DFT results

Mg2AsI in R3m by vdW-DF3-opt1 -> calculated band-gap energy 1.19 eV
PNO in I212121, -2% biaxial strain in the (010) plane by DFT-r2SCAN -> mean atomic volume 11.9 A^3/atom
NaCl-type rubidium iodide by DFT-r2SCAN -> calculated band-gap energy 4.44 eV; vs observed: optical gap 5.7 eV (lowest absorption peak)
ordered InP0.5As0.25Sb0.25 in P3m1 by GFN1-xTB (tight binding) (remark: without LO-TO splitting) -> maximum zone-center phonon frequency (no LO-TO splitting) 332 cm-1